HISS predicts that CaMgIn2I6 (space group #6) has a theoretical lowest direct bandgap of 3.654 eV.
PBEsol gives LiZrRuP (space group #216) a theoretical lowest direct bandgap of 1.968 eV.
TPSSh predicts that KTlS2 (space group #187) has a theoretical lowest direct bandgap of 2.548 eV.
PBEsol gives InMoO4F (space group C2/m) (-3% uniaxial strain along [001]) a theoretical lowest direct bandgap of 4.000 eV.
HISS+SOC gives ordered Ba3Mg0.5Zn0.5S4 (space group #155) a theoretical lowest direct bandgap of 3.322 eV, an arithmetic mean of the Voigt and Reuss shear moduli of 24.51 GPa, a Hill Young's modulus EH of 62.16 GPa, a stiffness matrix element C11 of 85.76 GPa, a stiffness matrix element C12 of 28.84 GPa and a stiffness matrix element C13 of 24.53 GPa.
HSE06 predicts that ordered Ga0.4Al0.6N (space group #139) (+1.2% shear strain between [110] and [001]) has a theoretical lowest direct bandgap of 4.247 eV. In experiments on Ga0.4Al0.6N (alloy, wurtzite, P63mc), the band gap is 4.72 eV (film, 295 K, optical transmission).
DD-RSH-CAM+SOC gives monoclinic Sc2O3 a theoretical lowest direct bandgap of 6.919 eV. When Sc2O3 (Ia-3) is measured, the band gap is 5.7 eV.
r2SCAN predicts that LiTiRuBi (space group #216) (on the lattice of LiTiRuSb) has a theoretical lowest direct bandgap of 1.620 eV.
GW (G₀W₀@r2SCAN) predicts that ZnHfO3 (space group #161) has a theoretical lowest direct bandgap of 5.519 eV.
r2SCAN0 gives ordered ZnSe0.6S0.2Te0.2 (space group #8) (+1% biaxial strain in the (001) plane) a theoretical lowest direct bandgap of 2.980 eV.
HSE06 predicts that TlSbTeO6 (space group #149) (+1% biaxial strain in the (0001) plane) has a theoretical lowest direct bandgap of 2.895 eV.
DD-PBE0 predicts that LiZrPtIn (space group #216) (+2% biaxial strain in the (001) plane, other dimensions held) has a theoretical lowest direct bandgap of 1.690 eV.
r2SCAN predicts that Sc3AlN4 (space group I4/mmm) (-1% biaxial strain in the (001) plane) has a theoretical lowest direct bandgap of 0.766 eV.
r2SCAN predicts that LuAuO2 (space group P63/mmc) has a theoretical lowest direct bandgap of 2.966 eV.
GW (G₀W₀@PBEsol) predicts that SnI2 (space group #156) (on the lattice of PbI2) has a theoretical lowest direct bandgap of 2.670 eV. Measurements on SnI2 (layered 2H-PbI2 type (1T) monolayer, P-3m1) find a band gap of 2.9 eV (monolayer, film, scanning tunnelling spectroscopy).
rSCAN predicts that HfSn2S3Se3 (space group P3m1) has a theoretical lowest direct bandgap of 1.585 eV.